Computed values

Crystal, Space group, System, experimental value, Functional, Remark, Result
dhcp Al, P63/mmc, -, -, DFT-LDA, -, electronic density of states near the Fermi level (within about 0.2 eV) 0.393 states/eV per atom; mean Fermi velocity ⟨v_F⟩ 12.89 10⁵ m/s
Ga4SeTe3, -, 2D sheet, -, DFT (PBEsol), doubtful, CBM depth below vacuum 4.1 eV
KPZn, "P63/mmc, no. 194", "neutral vacancy on the Zn sublattice (V_Zn), under -1% of biaxial strain in the (0001) plane, 24-atom cell, from the pure elements", -, PET-OMat-S (machine-learned potential), -, E_form 2.2 eV
AgAl2Cu, "Pmm2, no. 25", -, -, DFT (PBEsol), -, electronic density of states near the Fermi level (within about 0.4 eV) 0.269 states/eV per atom
rock-salt yttrium monosulfide, -, -, volume = 20.65 Å³/atom (diffraction), PET-OMat-S (machine-learned potential), -, V/N 21 Å³ per atom
MoSi4Ti(110) surface, "F222, no. 22", 8.0 Å film, -, DFT (PBEsol), doubtful: it includes the strain energy of another functional's geometry, γ_surf 2.7 J/m^2
NaNCO, R3m, "Mg substituting for Na, 25% Mg", -, r2SCAN meta-GGA, -, unit-cell parameter a 3.519 Å; cell length c 14.34 Å; mean distance between the dopant and its 6 nearest neighbours 2.165 Å; atomic volume change ΔΩ/Ω_0 -7.090 %
Ge3N8Si2Sn, "Pm, no. 6", -, -, PW91, -, calculated largest E_g near the Fermi energy 2.196 eV; calculated E_LUMO − E_HOMO 2.196 eV
NbSi4W(100) surface, "Cmmm, no. 65", 6.9 Å film, -, vdW-DF-cx, doubtful: it includes the strain energy of another functional's geometry, γ_surf 2.6 J/m^2
AlIn2Ga3As6, P31m, "(10-10) surface, 12.3 Å film", -, DFT (PBEsol), -, ionization energy 5.0 eV
BaSrO2, R-3m, "(11-20) surface, 3.8 Å film", -, DFT (PBE), -, mean nearest-neighbor separation 2.340 Å; height difference between the highest and lowest nuclei in the film 1.960 Å; minimum nearest-neighbour distance 2.320 Å
AgNi2Sn, "Fm-3m, no. 225", -, -, DFT (PBEsol), -, electronic density of states near the Fermi level (within about 0.2 eV) 0.545 states/eV per atom; mean Fermi velocity ⟨v_F⟩ 6.369 10⁵ m/s
hexagonal GaInO3, "P63/mmc, no. 194", -, volume = 11.42 Å³/atom (diffraction), DFT (PBEsol), -, V/N 12 Å³ per atom
CoReSi2, "P21, no. 4", -, -, MACE-MPA-0 (machine-learned potential), -, enthalpy of formation -0.4 eV atom⁻¹
InGaSb2, Cm, -, -, r2SCAN+rVV10, -, electronic density of states near the Fermi level (within about 0.4 eV) 0.364 states/eV per atom
AgCuS2, "P21/c, no. 14", -, -, DFT (PBE), -, electronic density of states near the Fermi level (within about 0.2 eV) 0.394 states/eV per atom